Simulation summary

Q: What does HSE give for RuAg2Br6 (R-3)?
A: The maximum site-projected spin moment is 1.563 Bohr magnetons.

Q: What does PET-MAD-S 1.6 (machine-learned potential) give for Zn2InY3 (P4/mmm)?
A: The highest Γ-point phonon frequency of the simulation cell is 172.0 1/cm.

Q: What does HSEsol give for CuLuMgP2 (P3m1)?
A: The calculated minimum direct energy gap is 1.996 eV.

Task: estimate the DFT-LDA result for Al2CuCo3 (P4mm) (-3% biaxial strain in the (001) plane).
Answer: density of states N(E) averaged over approximately EF ± 0.2 eV 0.802 states/eV per atom, near-EF spin polarization -36.50 % and maximum site-projected spin moment 1.205 Bohr magnetons

Q: What does r2SCAN-L give for NbSiC2 (R3m)?
A: The density of states N(E) averaged over approximately EF ± 0.2 eV is 0.469 states/eV per atom and the average Fermi velocity is 3.185 10⁵ m/s.

Task: estimate the GGA-PBEsol result for TaNaKRbSe4 (I-4).
Answer: me* 1.04 m_0

Q: What does r²SCAN give for TaNbAg (P4/nmm)?
A: The electrical resistivity at 300 K is 21.3 μΩ·cm.

When unstrained HfO2 (P21/c) is measured, the volume is 11.53 Å³/atom (diffraction).
Task: estimate the MACE-MPA-0 (machine-learned potential) result for t-hafnium oxide (+4.5% uniaxial strain along [001]).
Answer: cell volume per atom 11.7 Å³/atom

Task: estimate the GGA-PBEsol result for Sr2Ag2AsPO8 (Amm2).
Answer: E_f -1.93 eV/atom

Q: What does WC give for PbTlTeI (R3m)?
A: The harmonic average of the effective mass of holes over crystal directions is 0.408 m_0.

Task: estimate the r²SCAN result for Sr4Te3 (R-3m).
Answer: wavenumber of the lowest-lying optical phonon at the Brillouin zone centre (negative if imaginary) 37.83 1/cm

Task: estimate the evGW0@r2SCAN result for HgI (I4/mmm).
Answer: calculated minimum direct energy gap 3.053 eV

Q: What does GGA-PBEsol give for YSc2 (I4/mmm)?
A: The density of states N(E) averaged over approximately EF ± 0.2 eV is 1.724 states/eV per atom, the average Fermi velocity is 2.488 10⁵ m/s, the G_VRH is 24.34 GPa, the VRH Young's modulus is 62.69 GPa, the elastic constant C11 is 91.49 GPa and the elastic constant C12 is 13.64 GPa.

Measurements on MgTe (P63mc) find a volume of 33.00 Å³/atom (diffraction).
Task: estimate the DFT-LDA result for B3 magnesium telluride.
Answer: cell volume per atom 32.2 Å³/atom

Task: estimate the GGA-PBEsol result for AgZrMg (P4/nmm).
Answer: electrical resistivity at 300 K 11.0 μΩ·cm

Task: estimate the GFN1-xTB (tight binding) result for AlGaIn2N4 (P3m1).
Answer: cell volume per atom 14.9 Å³/atom

Q: What does WC give for BiSnCu4 (F-43m)?
A: The cell volume per atom is 16.1 Å³/atom.

Task: estimate the SevenNet-0+D3(BJ) (machine-learned potential) result for AlVO4 (aluminum vanadate) (Cmcm).
Answer: cell volume per atom 11.0 Å³/atom

When AgAlSe2 (I-42d) is measured, the band gap is 2.5 eV.
Q: What does HSE give for AgAlSe2 (silver aluminum selenide) (R-3m)?
A: The calculated minimum direct energy gap is 2.222 eV.

Q: What does HSE give for LaTi2Al4 (I4/mmm)?
A: The bulk modulus B is 93 GPa.

Q: What does DFT-LDA give for W3NbTa (I4mm)?
A: The density of states N(E) averaged over approximately EF ± 0.2 eV is 0.482 states/eV per atom.

Q: What does GGA-PBEsol give for Al6SbAs5 (Cm)?
A: The cell volume per atom is 24.6 Å³/atom.

Q: What does rVV10 give for Pt2NbS2Se4 (P3m1)?
A: The wavenumber of the lowest-lying optical phonon at the Brillouin zone centre (negative if imaginary) is 22.61 1/cm.

Task: estimate the HSE result for YPd2Ga (P63/mmc) (at 9 GPa).
Answer: density of states N(E) averaged over approximately EF ± 0.2 eV 0.435 states/eV per atom